formula	symmetry	system	method	remark	result	measured
CdZnIn<sub>4</sub>O<sub>8</sub>	R3m, #160	neutral In-site vacancy (6-fold site), 28 atoms per supercell	DFT (r2SCAN)	-	net spin magnetic moment per cell 3 μB; maximum spin magnetic moment on a single atom 0.762 μB	-
(101) RbIF surface	I4/mmm, #139	8.1-Å-thick slab	hybrid DFT (HSE06)	doubtful: it includes the strain energy of another functional's geometry	γ<sub>surf</sub> 0.12 J m-2	-
rutile germanium dioxide	-	Ge-site Nb, 1 out of 8	DFT-PBEsol	-	net spin magnetic moment per cell 0.969 μB; maximum spin magnetic moment on a single atom 0.461 μB	-
LiScSi2O6	C2/c	-	DFT (r2SCAN)	-	calculated largest energy gap near the Fermi level 5.637 eV; calculated energy separation between the highest filled and lowest empty states 5.637 eV	-
K2ScTlI6	R3	-	r²SCAN+D3(BJ)-ATM	-	calculated largest energy gap near the Fermi level 2.476 eV; calculated energy separation between the highest filled and lowest empty states 2.476 eV	-
akimotoite (MgSiO3)	R-3	Br substituting for O, 2.38% Br	r²SCAN+D3(BJ)	doubtful: the cell isn't fully relaxed	net spin magnetic moment per cell 1 μB; maximum spin magnetic moment on a single atom 0.181 μB	-
iron (Fe)	Fm-3m, #225	(111) face, 7.9-Å-thick slab	PBEsol+DMFT	-	calculated band gap 0.00 eV	bulk Fe (Im-3m): band gap 0 eV (a metal, no gap)
Bi<sub>2</sub>YInO<sub>6</sub>	Pc, #7	-	MACE-MPA-0 (machine-learned potential)	-	bulk modulus 76 GPa	-
BaGa3	P63/mmc	(10-11) surface, 7.3 Å film	DFT-PBEsol	-	DOS near E<sub>F</sub> (about ±0.2 eV) 0.660 states/eV per atom	-
Lu2O2Se	P-3m1	(11-20) surface, 5.6 Å film	PBEsol+D3	-	ionization potential 4.05 eV	-
(100) Sr<sub>2</sub>PtI surface	P2<sub>1</sub>/m, #11	12.3-Å-thick slab	TM	-	WF 2.28 eV	-
zinc-blende BeSe	F-43m	I substituting for Se, 1 in 27	DFT (r2SCAN)	doubtful	substitutional energy 3.26 eV	-
CsGdS<sub>2</sub>	P6<sub>3</sub>/mmc, #194	neutral Gd-site vacancy, 32 atoms per supercell	DFT-PBEsol	doubtful: the run may have ended in a false, metastable or unconverged electronic or spin state	net spin magnetic moment per cell 49.75 μB	-
BeZn3HgTe5	P1	-	DFT (r2SCAN)	-	electron effective mass 0.12 mₑ	-
B11 TiAg	-	Ag-site W, 1 out of 16	WC	-	DOS near E<sub>F</sub> (about ±0.4 eV) 0.669 states/eV per atom	-
(110) Ag<sub>2</sub>TeS surface	Cmc2<sub>1</sub>, #36	12.2-Å-thick slab	hybrid DFT (HSE06)	doubtful	electron affinity (EA) 3.98 eV	-
HgZn<sub>4</sub>STe<sub>4</sub>	Imm2, #44	-	DFT-PBEsol	without LO-TO splitting	highest phonon wavenumber at q = 0 (without LO–TO splitting) 310 1/cm	-
(11-20) RhCoPt<sub>2</sub> surface	R-3m, #166	9.4-Å-thick slab	DFT-PBEsol	-	γ<sub>surf</sub> 2.47 J m-2	-
Ge<sub>3</sub>Si<sub>2</sub>C<sub>3</sub>	Fmm2, #42	-	DFT-PBEsol	-	calculated energy separation between the highest filled and lowest empty states 0.130 eV	-
(100) CdHg<sub>3</sub>ZnTe<sub>5</sub> surface	Imm2, #44	6.8-Å-thick slab	vdW-DF-cx	doubtful: it includes the strain energy of another functional's geometry	γ<sub>surf</sub> 0.35 J m-2	-
Ba<sub>5</sub>Bi<sub>2</sub>O<sub>2</sub>	P4/mmm, #123	neutral Ba-site vacancy (13-fold site), 36 atoms per supercell	r²SCAN+rVV10	doubtful	net spin magnetic moment per cell 0.000 μB	-
MgSc<sub>2</sub>Pd<sub>3</sub>	P4/mmm, #123	neutral Sc-site vacancy, 24 atoms per supercell	OFR2	-	DOS near E<sub>F</sub> (about ±0.4 eV) 0.540 states/eV per atom	-
Cu<sub>2</sub>Al<sub>5</sub>	I4/mmm, #139	-	GAM	-	DOS near E<sub>F</sub> (about ±0.2 eV) 0.360 states/eV per atom	-
NbVO<sub>4</sub>	Pmc2<sub>1</sub>, #26	-	DFT (r2SCAN)	-	calculated band gap 0.56 eV	-